PBE predicts that Hf2Au3Ga3 (Amm2) has an electronic density of states near the Fermi level (within about 0.2 eV) of 0.499 states/eV per atom.

LAK gives Pd4Se (P-42_1c, no. 114) (+1% biaxial strain in the (001) plane, other dimensions held) an electronic density of states near the Fermi level (within about 0.2 eV) of 0.470 states/eV per atom.

PBEsol gives SrMn2As2 (P-3m1, no. 164) (-2% biaxial strain in the (0001) plane) (remark: not the ground state) an electronic density of states near the Fermi level (within about 0.2 eV) of 0.742 states/eV per atom, an electron spin polarization in an energy window around EF of 9.84 %, a max. atomic spin moment ms of 2.216 μB, a strain energy Es of 5.198 meV/atom and a mean in-plane stress (negative in compression) of -2.283 GPa. Experimentally, unstrained SrMn2As2 (trigonal CaAl2Si2-type, P-3m1) has an ordered moment of 3.6 μB (for Mn, neutron diffraction).

PBEsol predicts that CdGeAs2 (R3m, no. 160) (at 12 GPa) has an electronic density of states near the Fermi level (within about 0.2 eV) of 0.277 states/eV per atom and an average band velocity magnitude at EF of 4.759 10⁵ m/s.

r2SCAN gives GaVGe2 (R3m, no. 160) an electronic density of states near the Fermi level (within about 0.2 eV) of 0.680 states/eV per atom and an average band velocity magnitude at EF of 4.374 10⁵ m/s.

r2SCAN predicts that Cu2ZnSnO4 (P-3m1) has an electronic density of states near the Fermi level (within about 0.2 eV) of 0.356 states/eV per atom, an electron spin polarization in an energy window around EF of -69.01 % and a max. atomic spin moment ms of 0.183 μB.

PBEsol gives FeIrCdPb (P4mm, no. 99) an electronic density of states near the Fermi level (within about 0.2 eV) of 0.942 states/eV per atom, an average band velocity magnitude at EF of 2.347 10⁵ m/s, an electron spin polarization in an energy window around EF of -48.86 % and a max. atomic spin moment ms of 2.600 μB.

r2SCAN predicts that BaPd2Sb2 (P4/mmm, no. 123) (+2% biaxial strain in the (001) plane) has an electronic density of states near the Fermi level (within about 0.2 eV) of 0.333 states/eV per atom, a strain energy Es of 6.898 meV/atom and a mean in-plane stress (negative in compression) of 2.269 GPa.

WC gives Cr3Ge (Pm-3n, no. 223) an electronic density of states near the Fermi level (within about 0.2 eV) of 0.746 states/eV per atom.

r2SCAN gives hexagonal close-packed Cd an electronic density of states near the Fermi level (within about 0.2 eV) of 0.213 states/eV per atom and an average band velocity magnitude at EF of 13.87 10⁵ m/s.

PBE gives Pd3Mg (I4/mmm, no. 139) (on the lattice of Pd3Tl) an electronic density of states near the Fermi level (within about 0.2 eV) of 0.968 states/eV per atom.

PBEsol gives PrAu2Cd (Fm-3m) (+1.5% biaxial strain in the (001) plane) (remark: not the ground state) an electronic density of states near the Fermi level (within about 0.2 eV) of 2.624 states/eV per atom, an average band velocity magnitude at EF of 1.386 10⁵ m/s, an electron spin polarization in an energy window around EF of 75.38 %, a max. atomic spin moment ms of 1.975 μB, a strain energy Es of 0.256 meV/atom and a mean in-plane stress (negative in compression) of 1.102 GPa.